When orthorhombic Ba<sub>2</sub>Ta<sub>2</sub>O<sub>7</sub> [Imma] is calculated with DFT-HSE06, the calculated smallest direct gap is 4.772 eV.
When PbZn4Te2Se3 [Cm] is calculated with DFT-HSE06, the calculated smallest direct gap is 2.331 eV and the harmonic mean of the directional hole effective masses is 0.809 m_0.
We ran DFT-HSE06 on hexagonal CsPbCO<sub>3</sub>F [P-6m2] ((0001)-plane biaxial strain: +1%) and found that its calculated smallest direct gap is 5.117 eV, its strain-induced change in total energy is 0.984 meV/atom and its avg. in-plane stress (+ = tension) is 0.848 GPa.
When monoclinic AlBN<sub>2</sub> [Pm] is calculated with HSEsol, the calculated smallest direct gap is 4.425 eV.
When tetragonal In<sub>2</sub>SeI<sub>4</sub> [I4/mmm] is calculated with DD-r²SCANH, the calculated smallest direct gap is 2.399 eV.
When orthorhombic MgZn<sub>4</sub>S<sub>3</sub>Te<sub>2</sub> [Imm2] (fixed CdZn<sub>4</sub>S<sub>3</sub>Te<sub>2</sub> cell) is calculated with DFT-PBEsol, the calculated smallest direct gap is 1.033 eV.
We ran SCAN0 on trigonal InGaAlAs<sub>3</sub> [P3m1] (-1.5% [0001] uniaxial strain) and found that its calculated smallest direct gap is 1.863 eV.
When LiAgTe [F-43m] is calculated with SCAN0, the calculated smallest direct gap is 2.025 eV.
When monoclinic Ca<sub>4</sub>PAsBr<sub>2</sub> [P2/m] is calculated with HISS, the calculated smallest direct gap is 2.514 eV.
In the lab, unstrained TiO2 (anatase, I41/amd) shows a smallest direct gap of 3.5 eV. We ran GFN1-xTB (tight binding) on anatase (TiO<sub>2</sub>) (-0.8% [001] uniaxial strain) and found that its calculated smallest direct gap is 1.766 eV.
We ran B1WC on trigonal Cd<sub>3</sub>HgS<sub>2</sub>Te<sub>2</sub> [P3m1] and found that its calculated smallest direct gap is 0.545 eV.
When orthorhombic Rb<sub>2</sub>Li<sub>2</sub>ZnCdSe<sub>4</sub> [C222] (fixed Rb<sub>2</sub>Li<sub>2</sub>MgZnSe<sub>4</sub> cell) is calculated with DD-PBE0, the calculated smallest direct gap is 3.170 eV.
When Bi2O2S [Pnnm] (-0.5% uniaxial strain along [001]) is calculated with DFT-PBEsol, the calculated smallest direct gap is 1.121 eV.
Measurements on CdSnO3 (Pnma) find an optical gap of 3.0 eV (at an unstated temperature). We ran N12 on orthorhombic CdSnO<sub>3</sub> [Cmcm] and found that its calculated smallest direct gap is 1.016 eV.
When orthorhombic GeSi<sub>3</sub>O<sub>8</sub> [Pmmm] is calculated with rev-vdW-DF2, the calculated smallest direct gap is 4.153 eV.
When unstrained MgTe (zincblende, F-43m) is measured, the band gap is 3.4 eV (direct, low temperature). When zincblende MgTe (+1.6% (001) biaxial strain, out-of-plane dimension fixed) is calculated with DFT-HSE06, the calculated smallest direct gap is 3.080 eV.
When Ga3Al3TeSe2S3 [P31m] (+2% biaxial strain in the (0001) plane) is calculated with r²SCAN+rVV10, the calculated smallest direct gap is 1.606 eV.
When BaSO3 [P21/m] (on the lattice of BaSeO3) is calculated with HISS, the calculated smallest direct gap is 6.602 eV.
We ran DFT-r2SCAN on monoclinic HgGa<sub>2</sub>S<sub>2</sub>Se<sub>2</sub> [C2] (strained +1.5% in shear between [100] and [010]) and found that its calculated smallest direct gap is 1.630 eV.
We ran HISS on orthorhombic Al<sub>4</sub>CO<sub>4</sub> [Cmc2<sub>1</sub>] (+1% (001) biaxial strain, out-of-plane dimension fixed) and found that its calculated smallest direct gap is 5.866 eV.
We ran DFT-r2SCAN on CsPbBr3 [Cmcm] (+2.4% biaxial strain in the (010) plane) and found that its calculated smallest direct gap is 3.154 eV.
When CuAu-ordered GaAlN2 [P-4m2] (at 12 GPa) is calculated with DFT (LDA), the calculated smallest direct gap is 3.284 eV.
When rhombohedral PbCdSe<sub>2</sub> [R-3m] (-1% [0001] uniaxial strain) is calculated with r²SCANh, the calculated smallest direct gap is 1.483 eV.
We ran DD-RSH-CAM on tetragonal CsMg<sub>4</sub>PAs<sub>2</sub> [P4/mmm] and found that its calculated smallest direct gap is 2.227 eV.
When In2LaNaBr6 [R3] is calculated with DFT-HSE06, the calculated smallest direct gap is 4.303 eV.
We ran DD-RSH-CAM on trigonal ScCu<sub>2</sub>YO<sub>4</sub> [P-3m1] (fixed ScCu<sub>2</sub>InO<sub>4</sub> cell) and found that its calculated smallest direct gap is 4.858 eV.
We ran mBEEF on Sb2SO6 [C2/c] (-2.25% biaxial strain in the (010) plane, other dimensions held) and found that its calculated smallest direct gap is 3.630 eV.
In experiments on unstrained ZrS3 (ZrSe3 type, P21/m), the smallest direct gap is 2.57 eV (single crystal, E perpendicular to b, optical absorption). When monoclinic ZrS<sub>3</sub> [P2<sub>1</sub>/m] (+1.5% [100] uniaxial strain) is calculated with HSE06+D3(BJ), the calculated smallest direct gap is 1.995 eV, the strain-induced change in total energy is 1.507 meV/atom and the stress along the uniaxial loading direction (positive for tension) is 1.692 GPa.
We ran B3PW91 on enargite-type Cu<sub>3</sub>PS<sub>4</sub> ((001)-plane biaxial strain: +1.6%) and found that its calculated smallest direct gap is 2.576 eV.
We ran DD-RSH-CAM on monoclinic Cs<sub>2</sub>CaMg<sub>2</sub>S<sub>4</sub> [C2/m] and found that its calculated smallest direct gap is 4.971 eV.
When monoclinic Cs<sub>4</sub>SiGeS<sub>6</sub> [Cm] (pressurized to 4 GPa) is calculated with DD-r²SCANH, the calculated smallest direct gap is 4.891 eV.
We ran r²SCAN+rVV10 on AlGaTe3 [Cmc21] and found that its calculated smallest direct gap is 1.093 eV.